First-principles data

Q: What does PET-OMAD-S (machine-learned potential) give for In3GaS4 (I422) (remark: without LO-TO splitting)?
A: The highest Γ-point phonon frequency is 335 1/cm.

When unstrained SiS2 (bulk chain structure of edge-sharing tetrahedra, Ibam) is measured, the highest zone-centre phonon is 630 cm⁻¹ (Raman).
Q: What does DFT (PBE) give for tetragonal silicon disulfide (-1.5% uniaxial strain along [100]) (remark: without LO-TO splitting)?
A: The highest Γ-point phonon frequency is 532 1/cm.